According to HSE12s, TiPdCuGa [F-43m] has a theoretical bandgap energy of 0.00 eV.

According to PBEsol+D3, MgZn2N2 [P-3m1] (+1% biaxial strain in the (0001) plane) has an atomic volume of 10.7 A^3/atom.

According to GGA-PBEsol, Nb4GeSn3 [P-43m] has a density of states within about 0.2 eV of the Fermi energy of 1.325 states/eV per atom.

At the r²SCAN level, CaSnPbTe3 [Imm2] shows an atomic volume of 33.5 A^3/atom.

According to PET-OMAD-S (machine-learned potential), Cd5STe3Se [P1] has a B0 of 45 GPa.

According to HSE, gallium-III has a density of states within about 0.2 eV of the Fermi energy of 0.317 states/eV per atom and an average vF of 19.34 10⁵ m/s.

According to r²SCAN, Sc2InN3 [Immm] has a B0 of 202 GPa.

At the HISS level, KGeF3 [P2_1/m] shows a theoretical bandgap energy of 5.51 eV.

At the PET-MAD-S 1.6 (machine-learned potential) level, Ba2LuPO6 [Fm-3m] shows an atomic volume of 12.6 A^3/atom.

According to r²SCAN, Na2Ag3Br5 [C2/m] has an avg. NN distance at the Ag site (6 neighbors) of 2.905 angstrom.

According to GGA-PBEsol, Ba2Mg2As2O [I4/mmm] has an E_f of -1.46 eV/atom.

At the HSE12 level, In3GaS3Se3 [R3] shows a theoretical lowest direct bandgap of 0.749 eV.

According to HSE, RhSn2 [Fm-3m] (on the lattice of PtSn2) has a theoretical bandgap energy of 0.00 eV. In experiments on unstrained RhSn2 (C16, I4/mcm), the band gap is 0 eV (a metal, no gap).

According to r²SCAN, CdLa2PbO6 [R3] (remark: doubtful) has a harmonic mean of the directional hole effective masses of 1.847 m₀.

According to GGA-PBEsol, MgTaIr2 [I4/mmm] has an orientation-averaged ρλ product of 15.91 10⁻¹⁶ Ω m², an in-plane ρ0 × λ (⊥ c) of 131.4 10⁻¹⁶ Ω m², a c-axis resistivity scaling figure of merit (ρ0λ) of 5.768 10⁻¹⁶ Ω m², a ν_VRH of 0.290, an isotropic aggregate VP of 4.971 km s⁻¹ and a polycrystalline transverse sound velocity of 2.704 km s⁻¹.

According to GGA-PBEsol, Sc4PdNi2Cu [R-3m] (+1% biaxial strain in the (10-10) plane) has a density of states within about 0.2 eV of the Fermi energy of 0.664 states/eV per atom, an elastic strain energy of 1.853 meV per atom and a ⟨σ∥⟩ (tension positive) of 1.799 GPa.

According to r²SCAN, monoclinic gallium(III) sulfide [Cc] (+2.4% biaxial strain in the (001) plane) has an ε(0) of 9.3. In experiments on unstrained Ga2S3 (γ, F-43m), the static permittivity is 7.5 (298 K, infrared reflectivity).

According to LDA, Ta2Nb2VN5 [P-6m2] has a density of states within about 0.2 eV of the Fermi energy of 0.115 states/eV per atom.

At the SCAN+rVV10 level, SrAg5 [P6/mmm] shows a theoretical bandgap energy of 0.00 eV.

According to r²SCAN, ScPdCoIn [F-43m] has a density of states within about 0.2 eV of the Fermi energy of 0.345 states/eV per atom, an average vF of 5.726 10⁵ m/s, a DOS spin polarization near EF of 30.15 % and a largest single-site spin moment (m_max) of 1.565 μ_B.

According to GGA-PBEsol, Na3IF2 [P-3m1] has a lowest zone-center optical phonon frequency (negative if imaginary) of 67.22 1/cm.

According to MS0, K3PS3 [R3m] has an atomic volume of 28.1 A^3/atom.

At the HSE level, Al5P4Sb [I-4m2] shows a theoretical lowest direct bandgap of 1.570 eV.

According to GW (G0W0 from PBE), Pb3GeS4 [Amm2] has a theoretical bandgap energy of 1.14 eV.

According to r²SCAN, ScZrW4 [F-43m] has a unit-cell edge length a of 7.614 angstrom, a density of 13.11 g cm⁻³, an average nearest-neighbor distance ⟨dNN⟩ of 2.843 angstrom, a shortest center-to-vertex distance in the W coordination polyhedron of 2.686 angstrom and a longest center-to-vertex distance in the W coordination polyhedron of 2.698 angstrom.

According to r²SCAN, MoTa2W3 [P-3m1] has an E_f of -0.12 eV/atom.

According to r²SCAN+rVV10, Co3PtN [Pm-3m] (+2% biaxial strain in the (001) plane, other dimensions held) has a total magnetic moment per atom of 1.13 μB/atom.

At the GLLB-SC level, magnesium tantalate [P4_2/mnm] shows a theoretical bandgap energy of 5.33 eV. When it is measured, the optical gap is 4.28 eV (at an unstated temperature, from the absorption edge in transmission, on a single crystal).

At the HSE level, AgCu2SbTe4 [I-42m] (remark: doubtful) shows a theoretical bandgap energy of 0.37 eV.

According to vdW-DF3-opt1, V6Zn2C [I4/mmm] has an E_f of -0.14 eV/atom.

At the GGA-PBEsol level, barium antimonate [P4/mmm] (-2% biaxial strain in the (001) plane) shows a density of states within about 0.2 eV of the Fermi energy of 0.214 states/eV per atom, an elastic strain energy of 11.72 meV per atom and a ⟨σ∥⟩ (tension positive) of -6.932 GPa.

At the rVV10 level, Zn6Te5S [Cm] (-1% biaxial strain in the (001) plane) shows an atomic volume of 27.4 A^3/atom.